Calculated properties

## ZrTiZn₂Si₄ (P4mm, no. 99), on the lattice of ZrTiCu2Si4
DFT (r2SCAN) results
DOS near EF (about ±0.2 eV): 0.311 states/eV per atom

## InGaNAs (P3m1, no. 156)
DFT (r2SCAN) results
remark: without LO-TO splitting
top zone-centre optical mode: 622 cm-1

## Sr₆ZrSe₈ (Fm3̄m, no. 225)
DFT (r2SCAN) results
theoretical direct band gap: 2.282 eV

## Zr₂N₂Se (C2/m, no. 12)
GW (G₀W₀@r2SCAN) results
theoretical E_gap: 0.96 eV

## BaMg₄Ga₂Pb (P4/mmm, no. 123)
PET-OMAD-S (machine-learned potential) results
cell volume per atom: 25.7 Å3/atom

## orthorhombic OsB2 (Pmmn), at 1.5 GPa
DFT (PBEsol) results
electron-phonon mass enhancement parameter λ: 0.466
electron mean free path at 300 K: 6.746 nm
measured: OsB2 (orthorhombic, Pmmn) at ambient pressure: electron–phonon coupling constant 0.41 (ceramic, by McMillan's formula, heat capacity and Tc)

## InB₄N₂As₃ (R3m, no. 160)
vdW-DF-cx results
remark: doubtful: it includes the strain energy of another functional's geometry
formation energy from the elements: 0.09 eV atom⁻¹

## Cu₂GaAlSe₄ (I4̄2m, no. 121)
MACE-MPA-0 (machine-learned potential) results
C44: 34.24 GPa
Poisson's ratio (Voigt–Reuss–Hill average): 0.319
longitudinal sound velocity vl (polycrystalline): 4.362 km/s
transverse acoustic velocity vT in polycrystalline form: 2.249 km/s
Debye temperature ΘD from the average sound velocity: 265.9 K

## tetragonal ZrOS (P4/nmm)
PET-MAD-S 1.6 (machine-learned potential) results
cell volume per atom: 13.8 Å3/atom
measured: ZrOS (P213): volume 15.40 Å³/atom (diffraction)

## Ti₂Rh₂Co₃Ni (Fmmm, no. 69), +2.4% uniaxial strain along [001]
hybrid DFT (HSE06) results
lowest zone-centre optic mode frequency (negative when imaginary): 107.6 cm-1

## MgCd₂WN₄ (I4̄2m, no. 121)
GW (G₀W₀@r2SCAN) results
theoretical direct band gap: 3.112 eV

## BiTeF (P6₃mc, no. 186)
PBE0-1/3+SOC results
theoretical E_gap: 2.20 eV

## cinnabar-type CdTe, +1% uniaxial strain along [1-100], other dimensions held
DFT (PBEsol) results
lowest zone-centre optic mode frequency (negative when imaginary): 16.84 cm-1

## Ba2HfTaO6 (Fm-3m)
DFT-LDA results
DOS near EF (about ±0.2 eV): 0.186 states/eV per atom

## LuMoN₃ (Ama2, no. 40)
hybrid DFT (HSE06) results
theoretical direct band gap: 2.488 eV

## ordered GaP₀.₆Sb₀.₄ (R3m, no. 160), +1% biaxial strain in the (11-20) plane
hybrid DFT (HSE06) results
cell volume per atom: 24.0 Å3/atom